{"compound": "tetragonal SrS2", "space_group": "I4/mmm", "method": "PBEsol+D3(BJ)", "computed VBM–CBM gap [eV]": 1.50, "measured": "SrS2 (C2/c): band gap 2.47 eV (nanostructure, diffuse reflectance)"}
{"compound": "trigonal Al2AsP", "space_group": "P3m1", "system": "1/1 superlattice", "method": "DFT (PBEsol)", "density ρ [g/cm³]": 3.058, "mean nearest-neighbour distance [Å]": 2.397, "a [Å]": 3.937, "cell parameter along the c axis [Å]": 6.468, "mean P–neighbor distance (4 nearest neighbors) [Å]": 2.391, "mean As–neighbor distance (4 nearest neighbors) [Å]": 2.441}
{"compound": "SnO2", "system": "nanosheet, 2L, θ = 180°, O atop Sn", "method": "PBE+D3(BJ)", "remark": "doubtful", "electron affinity (EA) [eV]": 5.93}
{"compound": "triclinic PdPtAs4", "space_group": "P-1", "system": "1/1 superlattice", "method": "MACE-MPA-0 (machine-learned potential)", "G_Hill [GPa]": 44.59, "isotropic Young's modulus in the Voigt–Reuss–Hill (VRH) scheme [GPa]": 116.4, "maximum zone-centre phonon frequency ω_max of the modelled cell [1/cm]": 253.9, "polycrystalline Poisson's ratio ν (Hill average)": 0.305, "longitudinal wave speed cL in a polycrystal [km s⁻¹]": 4.416, "S-wave velocity of the polycrystalline material [km s⁻¹]": 2.339}
{"compound": "hcp Pd", "space_group": "P63/mmc", "method": "PET-OMat-S (machine-learned potential)", "atomic volume [Å^3/atom]": 15.4, "measured": "Pd (Fm-3m): volume 14.71 Å³/atom (diffraction)"}
{"compound": "InS", "system": "nanosheet, bilayer, 180° twist, S above a hollow site", "method": "RPBE", "electron affinity (EA) [eV]": 4.59}
{"compound": "PtTe2", "system": "nanosheet", "method": "PBE+D3(BJ)", "formation energy [eV/atom]": -0.17}
{"compound": "tetragonal AlGaP2", "space_group": "P-4m2", "system": "1/1 superlattice", "method": "GFN1-xTB (tight binding)", "ΘD (elastic) [K]": 421.8}
{"compound": "orthorhombic Pd2GeSi", "space_group": "Pmn21", "method": "DFT (PBE)", "a [Å]": 3.462, "b-axis length [Å]": 5.823, "cell parameter along the c axis [Å]": 6.274, "density ρ [g/cm³]": 8.232, "mean nearest-neighbour distance [Å]": 2.496, "mean Pd–neighbor distance (6 nearest neighbors) [Å]": 2.568}
{"compound": "tetragonal Ba2F2BrCl", "space_group": "P4mm", "system": "1/1 superlattice", "method": "DFT (PBEsol)", "hole effective mass (harmonic mean over directions) [m₀]": 1.206, "maximum zone-centre phonon frequency ω_max of the modelled cell [1/cm]": 273.2}
{"compound": "orthorhombic Pb2Sn2S2TeSe", "space_group": "Pmm2", "system": "1/1 superlattice", "method": "DFT (PBE)", "atomic volume [Å^3/atom]": 30.0}
{"compound": "orthorhombic TaWMo4", "space_group": "Cmmm", "system": "1/1 superlattice", "method": "LAK", "remark": "doubtful: it includes the strain energy of another functional's geometry", "formation energy [eV/atom]": -0.02}
{"compound": "InSbSeTe2", "system": "nanosheet", "method": "HSE06@PBE", "remark": "doubtful", "electron affinity (EA) [eV]": 4.62}
{"compound": "orthorhombic CsSnIClBr", "space_group": "Pmm2", "system": "2/2 superlattice", "method": "DFT (PBEsol)", "hole effective mass (harmonic mean over directions) [m₀]": 0.156}
{"compound": "MoWSi4", "space_group": "Pmmn", "system": "2 + 2 superlattice", "method": "DFT (PBEsol)", "density ρ [g/cm³]": 8.120, "mean nearest-neighbour distance [Å]": 2.592, "a [Å]": 3.200, "b-axis length [Å]": 7.826, "cell parameter along the c axis [Å]": 6.405, "mean Mo–neighbor distance (10 nearest neighbors) [Å]": 2.608}
{"compound": "TiMoSiGe", "space_group": "P3m1", "system": "3 + 3 superlattice", "method": "DFT-LDA", "computed VBM–CBM gap [eV]": 0.00}
{"compound": "MoSe2", "system": "nanosheet", "method": "PBE+D2", "valence band maximum below the vacuum level [eV]": 5.31}
{"compound": "tetragonal Sn6SiGe", "space_group": "P-4m2", "system": "1/1 superlattice", "method": "DFT (PBEsol)", "density of electronic states g(E) within roughly 0.4 eV on either side of the Fermi level [states/eV per atom]": 0.101, "G_Hill [GPa]": 25.73, "isotropic Young's modulus in the Voigt–Reuss–Hill (VRH) scheme [GPa]": 65.51, "elastic stiffness coefficient c11 [GPa]": 85.41, "elastic stiffness coefficient c12 [GPa]": 23.13, "elastic stiffness coefficient c13 [GPa]": 35.64}
{"compound": "Cu3PdN", "space_group": "Pm-3m", "method": "BLYP", "atomic volume [Å^3/atom]": 12.4}
{"compound": "Zn3Cd3S2Se2Te2", "space_group": "Pc", "system": "2 + 2 superlattice", "method": "PET-OMat-S (machine-learned potential)", "formation energy [eV/atom]": -0.59}
{"compound": "Tl2O", "system": "nanosheet, bilayer, 0° twist, Tl atop O", "method": "PBE+D3(BJ)", "valence band maximum below the vacuum level [eV]": 4.76}
{"compound": "Cd2AsBr", "system": "nanosheet, bilayer, 180° twist, Cd on top of Cd", "method": "HSE06 hybrid DFT", "remark": "doubtful", "electron affinity (EA) [eV]": 4.58}
{"compound": "tetragonal MgCdSi2P4", "space_group": "I-4", "method": "DFT-LDA", "computed VBM–CBM gap [eV]": 1.39}
{"compound": "InSe", "system": "sheet, two layers, parallel, Se over Se", "method": "HSE06 hybrid DFT", "computed direct band gap [eV]": 2.008}
{"compound": "trigonal In3GaTe2S2", "space_group": "P3m1", "method": "r²SCAN+D3(BJ)", "computed VBM–CBM gap [eV]": 0.87}
{"compound": "trigonal WMoSe2Te2", "space_group": "P3m1", "method": "r²SCAN+rVV10", "hole effective mass (harmonic mean over directions) [m₀]": 1.052}
{"compound": "monoclinic TiCl4", "space_group": "P2/c", "method": "PBE+D3(BJ)", "atomic volume [Å^3/atom]": 24.6, "measured": "TiCl4 (P21/c): volume 29.62 Å³/atom (150 K, diffraction)"}
{"compound": "tetragonal Li3PS4", "space_group": "I-42m", "method": "DFT (PBE)", "hole effective mass (harmonic mean over directions) [m₀]": 1.445}
{"compound": "monoclinic NbSb2", "space_group": "C2/m", "method": "DFT-LDA", "density of electronic states g(E) within roughly 0.4 eV on either side of the Fermi level [states/eV per atom]": 0.253}
{"compound": "tetragonal BaFCl", "space_group": "P4/nmm", "method": "DFT (PBEsol)", "formation energy [eV/atom]": -3.34}
{"compound": "RuPtIr2Co2", "space_group": "Pm", "system": "1 + 1 superlattice", "method": "DFT-LDA", "atomic volume [Å^3/atom]": 12.8}
{"compound": "monoclinic Ga2Al2As3Sb", "space_group": "C2", "method": "PET-MAD-S 1.6 (machine-learned potential)", "G_Hill [GPa]": 36.96, "isotropic Young's modulus in the Voigt–Reuss–Hill (VRH) scheme [GPa]": 92.66}